Calculated properties

[PBE0] AlN6Sc3Y2 (space group C2/m): calculated Eg = 1.95 eV
[PBEsol] rock-salt BaSe (space group Fm-3m), +3.6% uniaxial strain along [111] (remark: without LO-TO splitting): highest Γ-point phonon frequency = 105 cm^-1; vs expt.: unstrained BaSe (Fm-3m): highest zone-centre phonon 100 cm⁻¹ (infrared reflection TO mode)
[PBEsol] C2GaV (space group Cm): lattice constant a = 25.95 angstrom, lattice constant b = 3.278 angstrom, c lattice constant = 5.570 angstrom, ρ_calc = 5.081 g/cm³, average nearest-neighbor distance ⟨dNN⟩ = 1.901 angstrom, angle between the a and c axes of the conventional cell = 93.68 deg
[PBE] O5TaV (space group Pm), at 4.5 GPa: calculated Eg = 1.04 eV
[MACE-MPA-0 (machine-learned potential)] Ca3SiS (space group P3m1): atomic volume = 29.1 Å³/atom
[PBE+U] CoFe2VO6 (space group P-1): ΔEf = -1.75 eV per atom
[LDA] TaNb3C2N2 (space group Cm), -1% uniaxial strain along [010]: atomic volume = 12.3 Å³/atom
[PBEsol] RuRh (space group R-3m): ρ_calc = 12.57 g/cm³, average nearest-neighbor distance ⟨dNN⟩ = 2.668 angstrom, lattice constant a = 2.668 angstrom, c lattice constant = 13.12 angstrom, mean bond length between the Rh site and its 12 nearest neighbours = 2.671 angstrom